DFT results

Within PBE+D3(BJ), MgSn5O6 in P4mm (under an applied pressure of 4 GPa) is found to have a cell volume per atom of 15.7 Å³/atom.

Sn2CdAg5 in Pmm2 was studied in PET-OMAD-S (machine-learned potential), where its cell volume per atom equals 18.7 Å³/atom.

ordered Ge0.625Si0.375 in P3m1 was studied in AM05, where its cell volume per atom equals 21.9 Å³/atom.

HfWN2 in P-6m2 was studied in r2SCAN, where its cell volume per atom equals 10.8 Å³/atom.

PbSrGe2O6 in P4/mmm was studied in MACE-MPA-0 (machine-learned potential), where its cell volume per atom equals 11.7 Å³/atom.

ordered In0.25Ga0.375Al0.375N in Pm (biaxial ε∥ = -2%, (001) plane) was studied in PET-OMat-S (machine-learned potential), where its cell volume per atom equals 12.0 Å³/atom.

Within r2SCAN, MoTaN2 in P63/mmc is found to have a cell volume per atom of 10.4 Å³/atom.

TiTa3Mo4 in Cmm2 (+1% biaxial strain in the (010) plane) was studied in PBEsol, where its cell volume per atom equals 16.4 Å³/atom.

Within PBEsol, InSn3 in Fm-3m (-0.8% uniaxial strain along [111]) is found to have a cell volume per atom of 26.3 Å³/atom.

Within MACE-MPA-0 (machine-learned potential), Hf2PbBaO6 in P4/mmm is found to have a cell volume per atom of 14.6 Å³/atom.

Within PBEsol, AlVScC in P-6m2 (-2% uniaxial strain parallel to [11-20]) is found to have a cell volume per atom of 13.7 Å³/atom.

Within PET-MAD-S 1.6 (machine-learned potential), GaCuSi in P4/nmm is found to have a cell volume per atom of 15.6 Å³/atom.

CuSr2O2Br in R-3m was studied in MACE-MPA-0 (machine-learned potential), where its cell volume per atom equals 22.7 Å³/atom. As measured, it has a volume of 22.21 Å³/atom (diffraction).

Cd4Zn2SeS5 in P3m1 was studied in LDA, where its cell volume per atom equals 22.8 Å³/atom.

CuSe in P63mc was studied in LDA, where its cell volume per atom equals 19.4 Å³/atom. Measurements on CuSe (P63/mmc) find a volume of 19.31 Å³/atom (diffraction).

Ti2Zr3Si3 in P63/mcm was studied in PBEsol, where its cell volume per atom equals 17.1 Å³/atom.